Computed values

We ran r2SCAN+D4 on 1T-TiTe$_{2}$ and found that its theoretical density is 6.06 g/cc, its E$_{hull}$ (compound itself excluded from the hull) is -35 meV per atom and its Fermi-level density of states is 0.41 per eV per atom. Experiment gives it a density of 6.34 g/cm³ (hexagonal).

When TlCuSe (P4/nmm, tetragonal) is calculated with r2SCAN+rVV10, the formation energy from the elements is -0.29 eV per atom. Measurements on it find a formation enthalpy of -81.37 kJ/mol (298 K, EMF of cells with a Cu+ solid electrolyte).